Compound, Symmetry, Case, Functional, Remark, Result, measured
NiSO4, Cmcm, at a temperature of 600 K, r²SCAN+U, -, lattice contribution to the thermal conductivity 5.2 W/m·K; monoisotopic lattice thermal conductivity 5.3 W/m·K; lattice thermal conductivity κL for 100 nm grains 4.3 W/m·K; lattice thermal diffusivity (D_lat) 1.6 mm²/s; ρc_v 3.31 MJ/(m³ K); heat-capacity-weighted anharmonic linewidth-to-frequency ratio in percent 2.6, -
rock-salt SrPo, -, at a temperature of 300 K, r²SCAN+rVV10, -, lattice contribution to the thermal conductivity 7.3 W/m·K; monoisotopic lattice thermal conductivity 7.3 W/m·K; lattice thermal conductivity κL for 100 nm grains 4.7 W/m·K; lattice thermal diffusivity (D_lat) 7.0 mm²/s; ρc_v 1.03 MJ/(m³ K); heat-capacity-weighted anharmonic linewidth-to-frequency ratio in percent 1.1, -
Sb2Se3, P2_1/c, at a temperature of 300 K, r²SCAN+rVV10, -, a-axis lattice thermal conductivity 1.2 W/m·K; lattice thermal conductivity along the b axis 0.57 W/m·K; c-axis lattice thermal conductivity 1.7 W/m·K, Sb2Se3 (Pnma): thermal conductivity 1 W/(m K) (300 K)
NaPdPS4, I4/mcm, at 300 K, DFT-r2SCAN, -, a-axis lattice thermal conductivity 0.64 W/m·K; lattice thermal conductivity along the b axis 0.64 W/m·K; c-axis lattice thermal conductivity 4.2 W/m·K, -
BaSrSi, Pnma, at a temperature of 300 K, DFT-r2SCAN, -, lattice contribution to the thermal conductivity 1.2 W/m·K; monoisotopic lattice thermal conductivity 1.2 W/m·K; lattice thermal conductivity κL for 100 nm grains 0.96 W/m·K; lattice thermal diffusivity (D_lat) 1.1 mm²/s; ρc_v 1.11 MJ/(m³ K); heat-capacity-weighted anharmonic linewidth-to-frequency ratio in percent 2.2, -
Ca3IrN3, Cmcm, at a temperature of 600 K, DFT-r2SCAN, -, a-axis lattice thermal conductivity 2.6 W/m·K; lattice thermal conductivity along the b axis 2.6 W/m·K; c-axis lattice thermal conductivity 3.5 W/m·K, -
ZrP2S7, Fddd, at a temperature of 300 K, r²SCAN+rVV10, -, a-axis lattice thermal conductivity 1.5 W/m·K; lattice thermal conductivity along the b axis 2.0 W/m·K; c-axis lattice thermal conductivity 2.6 W/m·K, -
hexagonal Pm2O3, -, at a temperature of 300 K, DFT-r2SCAN, -, lattice contribution to the thermal conductivity 5.7 W/m·K; monoisotopic lattice thermal conductivity 5.7 W/m·K; lattice thermal conductivity κL for 100 nm grains 4.2 W/m·K; lattice thermal diffusivity (D_lat) 2.5 mm²/s; ρc_v 2.29 MJ/(m³ K); heat-capacity-weighted anharmonic linewidth-to-frequency ratio in percent 2.9, -
wurtzite ZnO, -, at a temperature of 300 K, DFT-r2SCAN, -, lattice contribution to the thermal conductivity 49 W/m·K; monoisotopic lattice thermal conductivity 54 W/m·K; lattice thermal conductivity κL for 100 nm grains 22 W/m·K; lattice thermal diffusivity (D_lat) 17 mm²/s; ρc_v 2.81 MJ/(m³ K); heat-capacity-weighted anharmonic linewidth-to-frequency ratio in percent 0.77, "thermal conductivity 60 W/(m K) (ceramic, 298 K, 0.5% porosity)"
IrBr3, C2/m, at a temperature of 600 K, r²SCAN+rVV10, -, a-axis lattice thermal conductivity 4.3 W/m·K; lattice thermal conductivity along the b axis 4.2 W/m·K; c-axis lattice thermal conductivity 0.91 W/m·K, -
AgCuGeSe3, Cc, at a temperature of 300 K, DFT-r2SCAN, -, lattice contribution to the thermal conductivity 1.1 W/m·K; monoisotopic lattice thermal conductivity 1.1 W/m·K; lattice thermal conductivity κL for 100 nm grains 0.71 W/m·K; lattice thermal diffusivity (D_lat) 0.63 mm²/s; ρc_v 1.68 MJ/(m³ K); heat-capacity-weighted anharmonic linewidth-to-frequency ratio in percent 5.5, -
MgGaAlSe4, I-4, at a temperature of 600 K, r²SCAN+rVV10, -, a-axis lattice thermal conductivity 3.2 W/m·K; lattice thermal conductivity along the b axis 3.2 W/m·K; c-axis lattice thermal conductivity 4.3 W/m·K, -
Sr7Ru4O19, C2/m, at a temperature of 300 K, DFT-r2SCAN, -, a-axis lattice thermal conductivity 1.2 W/m·K; lattice thermal conductivity along the b axis 1.8 W/m·K; c-axis lattice thermal conductivity 1.3 W/m·K, -
aragonite-type LaBO3, -, at a temperature of 300 K, DFT-r2SCAN, -, lattice contribution to the thermal conductivity 4.1 W/m·K; monoisotopic lattice thermal conductivity 4.5 W/m·K; lattice thermal conductivity κL for 100 nm grains 3.2 W/m·K; lattice thermal diffusivity (D_lat) 1.8 mm²/s; ρc_v 2.24 MJ/(m³ K); heat-capacity-weighted anharmonic linewidth-to-frequency ratio in percent 2.2, -
SrSn(PO4)2, C2/c, at a temperature of 600 K, DFT-r2SCAN, -, a-axis lattice thermal conductivity 1.3 W/m·K; lattice thermal conductivity along the b axis 2.2 W/m·K; c-axis lattice thermal conductivity 1.6 W/m·K, -
Ca3Pd2, R-3, at a temperature of 600 K, DFT-r2SCAN, "metallic, and in good metals electrons carry most of the heat; by r2SCAN, their part is 36 W/(m K) at 300 K; the lattice part leaves out scattering by electrons, so may be too high", a-axis lattice thermal conductivity 0.69 W/m·K; lattice thermal conductivity along the b axis 0.69 W/m·K; c-axis lattice thermal conductivity 0.73 W/m·K, -
AgInGeTe4, I-4, at 600 K, r²SCAN+rVV10, -, lattice contribution to the thermal conductivity 1.1 W/m·K; monoisotopic lattice thermal conductivity 1.1 W/m·K; lattice thermal conductivity κL for 100 nm grains 0.79 W/m·K; lattice thermal diffusivity (D_lat) 0.83 mm²/s; ρc_v 1.28 MJ/(m³ K); heat-capacity-weighted anharmonic linewidth-to-frequency ratio in percent 4.0, -
Ba2Sr2BiSbO, I4mm, at a temperature of 300 K, r²SCAN+rVV10, -, lattice contribution to the thermal conductivity 1.6 W/m·K; monoisotopic lattice thermal conductivity 1.6 W/m·K; lattice thermal conductivity κL for 100 nm grains 1.1 W/m·K; lattice thermal diffusivity (D_lat) 1.3 mm²/s; ρc_v 1.20 MJ/(m³ K); heat-capacity-weighted anharmonic linewidth-to-frequency ratio in percent 5.5, -
ScIn3S6, R3, at a temperature of 300 K, DFT-r2SCAN, -, a-axis lattice thermal conductivity 2.6 W/m·K; lattice thermal conductivity along the b axis 2.6 W/m·K; c-axis lattice thermal conductivity 3.1 W/m·K, -
Ba3Mn2V4O14F2, C2/m, at a temperature of 600 K, r²SCAN+U, -, a-axis lattice thermal conductivity 0.94 W/m·K; lattice thermal conductivity along the b axis 1.4 W/m·K; c-axis lattice thermal conductivity 1.0 W/m·K, -
Sr2Fe2OSe2F2, I4/mmm, at a temperature of 600 K, DFT-r2SCAN, -, lattice contribution to the thermal conductivity 1.8 W/m·K; monoisotopic lattice thermal conductivity 1.8 W/m·K; lattice thermal conductivity κL for 100 nm grains 1.6 W/m·K; lattice thermal diffusivity (D_lat) 0.77 mm²/s; ρc_v 2.35 MJ/(m³ K); heat-capacity-weighted anharmonic linewidth-to-frequency ratio in percent 6.0, -
Y2TeO6, P2_12_12_1, at a temperature of 600 K, DFT-r2SCAN, -, a-axis lattice thermal conductivity 2.5 W/m·K; lattice thermal conductivity along the b axis 2.3 W/m·K; c-axis lattice thermal conductivity 2.3 W/m·K, -
BaMg2F6, P4/mmm, at 300 K, DFT-r2SCAN, -, lattice contribution to the thermal conductivity 3.8 W/m·K; monoisotopic lattice thermal conductivity 3.8 W/m·K; lattice thermal conductivity κL for 100 nm grains 2.8 W/m·K; lattice thermal diffusivity (D_lat) 1.6 mm²/s; ρc_v 2.45 MJ/(m³ K); heat-capacity-weighted anharmonic linewidth-to-frequency ratio in percent 5.0, -
Ag2ZnSnTe4, I-4, at a temperature of 300 K, r²SCAN+rVV10, -, lattice contribution to the thermal conductivity 1.5 W/m·K; monoisotopic lattice thermal conductivity 1.5 W/m·K; lattice thermal conductivity κL for 100 nm grains 0.86 W/m·K; lattice thermal diffusivity (D_lat) 1.1 mm²/s; ρc_v 1.28 MJ/(m³ K); heat-capacity-weighted anharmonic linewidth-to-frequency ratio in percent 4.3, -